Q: What does HSE06 give for stannite Cu2ZnGeS4 (I-42m, No. 121)?
A: The mean atomic volume is 19 Å^3/atom.

Q: What does HSEsol give for CoBiSe (Pmn21, No. 31)?
A: The mean atomic volume is 19 Å^3/atom.

Q: What does r2SCAN give for ordered CdS0.25Se0.75 (R3m, No. 160)?
A: The mean atomic volume is 28 Å^3/atom.

Task: estimate the r2SCAN result for ordered Sc0.5In0.25Al0.25N (R-3m, No. 166).
Answer: mean atomic volume 11 Å^3/atom

Q: What does r2SCAN give for ZnSnBi2 (I-42d, No. 122)?
A: The mean atomic volume is 35 Å^3/atom.

Task: estimate the HSE06 result for Ta3Ru4Cu (Pmmm, No. 47) (+3% uniaxial deformation along [001]).
Answer: mean atomic volume 15 Å^3/atom

Task: estimate the SG4 result for Sn3CSi2 (Imm2, No. 44) (remark: doubtful: it relaxed to a cell whose proportions differ from the given one's by over 8%).
Answer: mean atomic volume 22 Å^3/atom

Task: estimate the PBEsol result for Zn2SSe (R3m).
Answer: mean atomic volume 21 Å^3/atom

Q: What does GFN1-xTB (tight binding) give for ordered Sn0.25Ge0.75 (R-3m, No. 166) (+1% uniaxial deformation along [11-20])?
A: The mean atomic volume is 26 Å^3/atom.

Q: What does PET-OMat-S (machine-learned potential) give for Si3Ge2Sn (P3m1, No. 156) (-1.6% uniaxial deformation along [0001])?
A: The mean atomic volume is 24 Å^3/atom.

Task: estimate the PET-OMAD-S (machine-learned potential) result for alpha-Ge3N4.
Answer: mean atomic volume 12 Å^3/atom

Task: estimate the LDA result for inverse perovskite Ti3InN.
Answer: mean atomic volume 14 Å^3/atom

Task: estimate the PBEsol result for Al2Tl2SSe3 (P3m1) (-2% biaxial strain in the (0001) plane).
Answer: mean atomic volume 22 Å^3/atom

Task: estimate the PET-OMat-S (machine-learned potential) result for MgZrN2 (R-3m).
Answer: mean atomic volume 12 Å^3/atom

Task: estimate the rev-vdW-DF2 result for MgYAu2Ga2 (P-3m1).
Answer: mean atomic volume 19 Å^3/atom

Task: estimate the HSE06 result for SrCa4CdTe6 (C2/m, No. 12).
Answer: mean atomic volume 33 Å^3/atom

Q: What does PBEsol give for Ag2PbTiS2Se2 (C2, No. 5)?
A: The mean atomic volume is 23 Å^3/atom.

Task: estimate the r2SCAN result for WGe5C6 (C222, No. 21) (at 6 gigapascals).
Answer: mean atomic volume 12 Å^3/atom

Task: estimate the rMS-RPBEl result for CuAg3 (Pm-3m, No. 221).
Answer: mean atomic volume 16 Å^3/atom

Task: estimate the PET-OMat-S (machine-learned potential) result for ordered Sn1.5GeSi0.5N4 (R3m, No. 160) (at 3 gigapascals).
Answer: mean atomic volume 11 Å^3/atom

Q: What does GFN1-xTB (tight binding) give for Ag2PbBr4 (C2/m, No. 12)?
A: The mean atomic volume is 30 Å^3/atom.

Task: estimate the r2SCAN result for InAl5P4As2 (P3m1, No. 156).
Answer: mean atomic volume 22 Å^3/atom

Q: What does mBEEF give for ordered Hf0.5Zr0.5Re2 (F-43m, No. 216)?
A: The mean atomic volume is 17 Å^3/atom.

Task: estimate the r2SCAN result for HfTaNiSi3 (Amm2).
Answer: mean atomic volume 15 Å^3/atom

Q: What does LDA give for AgPdCuSn (I-4m2, No. 119)?
A: The mean atomic volume is 15 Å^3/atom.

Task: estimate the B1WC result for ordered HgGe0.5Si0.5As2 (I-4, No. 82) (-1% uniaxial deformation along [001]).
Answer: mean atomic volume 24 Å^3/atom

Q: What does LDA give for BaPdAg2 (R-3m)?
A: The mean atomic volume is 24 Å^3/atom.

Q: What does HSE06+D3(BJ) give for Eu2CuZn (R3m, No. 160)?
A: The mean atomic volume is 29 Å^3/atom.

Q: What does CHGNet 0.3.0 (machine-learned potential) give for TiTa2Nb3 (P4/mmm) (+3% uniaxial strain along [110])?
A: The mean atomic volume is 18 Å^3/atom.

Q: What does PBEsol give for FeB2 (Pnma, No. 62) (at 20 gigapascals)?
A: The mean atomic volume is 7 Å^3/atom.
In the lab, FeB2 (P6/mmm) at ambient pressure shows a volume of 8.12 Å³/atom (diffraction).

Q: What does PBEsol give for Au2SiS3 (Cmc21, No. 36)?
A: The mean atomic volume is 23 Å^3/atom.

Q: What does PBEsol give for AgHg2InS4 (I-42m, No. 121) (+3% uniaxial deformation along [001])?
A: The mean atomic volume is 25 Å^3/atom.